First-principles data

Q: What does r2SCAN give for the (100) surface of Pb6S5Se [C2/m] (6.4 Å film) (remark: doubtful: it includes the strain energy of another functional's geometry)?
A: The surface formation energy is 0.67 J m-2.

Task: estimate the revPBE result for VMoCo2Ni2 [C2].
Answer: density of states within about 0.4 eV of the Fermi energy 1.214 states/eV per atom and ΔE_mix vs. C2/m VMoNi4 and C2/m VMoCo4 16.16 meV atom⁻¹

Q: What does PBE+D3(BJ) give for Ta2W2S5Se3 [Cm] (remark: doubtful)?
A: The density of states within about 0.4 eV of the Fermi energy is 0.445 states/eV per atom.

Q: What does HSEsol give for the (010) face of hafnium oxide (HfO2) [P21212] (7.7 Å slab)?
A: The ionisation energy is 4.75 eV.

Task: estimate the Stillinger-Weber (force field) result for Cd2SSe [Cm].
Answer: mean atomic volume 26.2 Å³ per atom

Task: estimate the rev-vdW-DF2 result for a neutral Pt-site vacancy (V_Pt) in Sn2PtS4Se2 [P-3m1] (relative to the pure elements, supercell of 36 atoms).
Answer: formation enthalpy 3.69 eV

Task: estimate the r2SCAN result for the (110) face of zinc-blende niobium nitride [F-43m] (6.7 Å slab).
Answer: WF 4.13 eV
In experiments on NbN (phase not stated), the work function is 3.92 eV.

Q: What does r2SCAN+rVV10 give for a sheet of TaRhS4?
A: The ionisation energy is 6.18 eV.

Q: What does r2SCAN+rVV10 give for a neutral Au-on-Fe antisite (next to 8 Fe and 4 Pt) in Fe6PtAu [P4/mmm] (32-atom cell, from the pure elements) (remark: doubtful: it includes the strain energy of another functional's geometry)?
A: The formation enthalpy is 0.38 eV.

Q: What does r2SCAN give for the (10-10) surface of wurtzite ZnS [P63mc] (9.8 Å film)?
A: The computed band gap is 2.83 eV.
As measured, bulk ZnS (2H, P63mc) has a band gap of 3.91 eV (2 K, gap at Gamma).

Q: What does PBEsol give for Al2InGaTe4 [I222]?
A: The formation energy from the elements is -0.20 eV per atom.

Task: estimate the r2SCAN result for cubic SrF2 [Fm-3m] (remark: doubtful: it includes the strain energy of another functional's geometry).
Answer: formation energy from the elements -4.26 eV per atom
In experiments on it, the formation enthalpy is -4.1962 eV/atom (298 K).

Q: What does PBEsol give for the (11-20) face of AgAl [P-6m2] (5.8 Å slab)?
A: The WF is 4.10 eV.

Task: estimate the PBE+D3 result for the (110) face of rock-salt barium telluride (7.5 Å slab).
Answer: conduction band minimum below the vacuum level 2.37 eV
When BaTe (cubic, Fm-3m) is measured, the electron affinity is 1.43 eV (298 K).

Task: estimate the PBE result for a 2D form of HfSn3Se2S6 (remark: doubtful: the cell and its end members may not have kept one structure).
Answer: mixing enthalpy ΔH_mix with respect to Sn2SeS3 and Hf2SeS3 in the same 2D structure 33.34 meV atom⁻¹

Q: What does HSE06 give for a 2D form of indium monotelluride (InTe) [R3m] (3L)?
A: The computed band gap is 1.29 eV.
When InTe (P63/mmc) is measured, the band gap is 2.1 eV (film, 1 layer, scanning tunnelling spectroscopy).

Q: What does PET-OMat-S (machine-learned potential) give for a La dopant on a Sr site (La_Sr) in BaSrNb2O6 [Fm-3m] (site fraction 1/4)?
A: The substitution energy is 0.29 eV.

Q: What does PBEsol give for a (110) film of FeAl (about 8 Å thick, with Co for the outermost Al)?
A: The density of states within about 0.2 eV of the Fermi energy is 1.189 states/eV per atom, the DOS spin polarization near EF is -58.04 % and the maximum spin magnetic moment on a single atom is 2.570 μB.

Task: estimate the PBEsol result for the (001) surface of WMo2 [Cmcm] (6.7 Å film).
Answer: computed band gap 0.00 eV

Q: What does HSE06@PBE give for the (100) face of theta-alumina [C2/m] (5.7 Å slab)?
A: The computed band gap is 6.25 eV.
Measurements on bulk Al2O3 (θ, C2/m) find a band gap of 7.4 eV.

Q: What does r2SCAN give for the (11-20) surface of NaSnN [P63mc] (8.3 Å film)?
A: The ionisation energy is 3.55 eV.

Q: What does PBEsol give for a slab model of the (11-20) surface of TaSiC2 (≈10-Å-thick layer, indices in the ordered crystal's lattice basis)?
A: The lattice parameter a is 5.522 Å, the unit-cell parameter b is 5.818 Å, the mean nearest-neighbour (NN) spacing is 1.905 Å and the thickness excluding van der Waals radii is 8.164 Å.

Q: What does PBE+D3(BJ) give for a 2D form of vanadium disulfide (VS2) [P-3m1] (4L)?
A: The WF is 5.50 eV.

Task: estimate the PBE result for Fe2Co3 [I4/mmm].
Answer: total magnetic moment per atom 2.11 μ_B/atom